According to PET-OMAD-S (machine-learned potential), Ti₄C₃N (Pm3̄m, cubic) (in the Hf₄C₃N lattice) has an incompressibility of 112 GPa.

At the PET-MAD-S 1.6 (machine-learned potential) level, MgPbSSe (R3m, rhombohedral) shows an incompressibility of 58 GPa.

At the MACE-MPA-0 (machine-learned potential) level, Al4BiAs2Sb (R3m) shows an incompressibility of 56 GPa.

According to RPBE, AuZn (Pm3̄m, cubic) (in the CuZn lattice) has an incompressibility of 287 GPa.

At the MACE-MPA-0 (machine-learned potential) level, Mg₃HgZn₂O₆ (P3m1, trigonal) shows an incompressibility of 109 GPa.

According to PET-MAD-S 1.6 (machine-learned potential), C₃GeSi₆ (R3m, rhombohedral) has an incompressibility of 124 GPa.

At the MACE-MPA-0 (machine-learned potential) level, Cu₂CdSnO₄ (P3̄1m, trigonal) shows an incompressibility of 105 GPa.

At the DFT-r2SCAN level, SnGe (F-43m) shows an incompressibility of 55 GPa.

According to PBE+D3(BJ), TlGaS₂ (P6̄m2, hexagonal) has an incompressibility of 30 GPa.

According to PET-OMAD-S+D3(BJ) (machine-learned potential), Sn3S5Se (P3m1) has an incompressibility of 44 GPa.

At the GFN1-xTB (tight binding) level, diamond cubic Sn shows an incompressibility of 59 GPa. Experimentally, it has a bulk modulus of 42.5 GPa (semiconducting form).

At the PET-OMat-S (machine-learned potential) level, CdCuSb (F-43m) shows an incompressibility of 70 GPa.

According to DFT-r2SCAN, BaLaTi₂O₆ (Fm3̄m, cubic) has an incompressibility of 192 GPa.

At the MACE-MPA-0 (machine-learned potential) level, LuPtNiSi₂ (I4mm, tetragonal) shows an incompressibility of 149 GPa.

At the PET-OMat-S+D3(BJ) (machine-learned potential) level, ordered Cs₀.₇₅Li₀.₂₅Ge (Pnma, orthorhombic) shows an incompressibility of 15 GPa.

At the GFN1-xTB (tight binding) level, Ga6N5P (P3m1) shows an incompressibility of 85 GPa.

At the DFT-PBE level, InGaPAs (Pmm2) shows an incompressibility of 59 GPa.

At the rev-vdW-DF2 level, rock-salt ScN shows an incompressibility of 209 GPa. When ScN (Fm-3m) is measured, the bulk modulus is 221 GPa (powder, synchrotron XRD in a diamond anvil cell to 53.9 GPa).

According to MACE-MPA-0 (machine-learned potential), Gd₂YO₂ (I4/mmm, tetragonal) has an incompressibility of 60 GPa.

At the DFT-PBE level, Cu shows an incompressibility of 138 GPa. When it is measured, the bulk modulus is 140 GPa (fcc).

At the PET-OMAD-S (machine-learned potential) level, ordered Ta₁.₅Nb₁.₅Pb (R32, rhombohedral) shows an incompressibility of 159 GPa.

At the DFT-PBEsol level, L10 PtMn (remark: not the ground state) shows an incompressibility of 176 GPa.

At the MACE-MPA-0 (machine-learned potential) level, V2W2CN3 (Pmm2) shows an incompressibility of 404 GPa.

At the SevenNet-l3i5 (machine-learned potential) level, CuFe5Se6 (P-3m1) shows an incompressibility of 90 GPa.

At the MACE-MPA-0 (machine-learned potential) level, Cu2NiAg (R3m) shows an incompressibility of 125 GPa.

According to SevenNet-0 (machine-learned potential), Zn₃SSe₂ (I4̄m2, tetragonal) has an incompressibility of 62 GPa.

At the MACE-MPA-0+D3(BJ) (machine-learned potential) level, ordered Sn₀.₅Si₀.₅O₂ (Cc, monoclinic) shows an incompressibility of 7 GPa.

At the GFN1-xTB (tight binding) level, ordered MoS₁.₅Se₀.₂₅Te₀.₂₅ (P3m1, trigonal) (remark: doubtful: it relaxed to a cell whose proportions differ from the given one's by over 8%) shows an incompressibility of 55 GPa.

At the DFT-PBEsol level, Cs₂NaAlCl₆ (Fm3̄m, cubic) shows an incompressibility of 24 GPa.

According to PET-OMAD-S (machine-learned potential), ordered In₀.₈Al₀.₂Sb₀.₄As₀.₆ (R3m, rhombohedral) has an incompressibility of 50 GPa.

At the PET-OMat-S (machine-learned potential) level, HfCo₂ (Fd3̄m, cubic) shows an incompressibility of 169 GPa. Experimentally, it has a bulk modulus of 167 GPa.

At the DFT (LDA) level, MoSeTe (R3m, rhombohedral) shows an incompressibility of 50 GPa.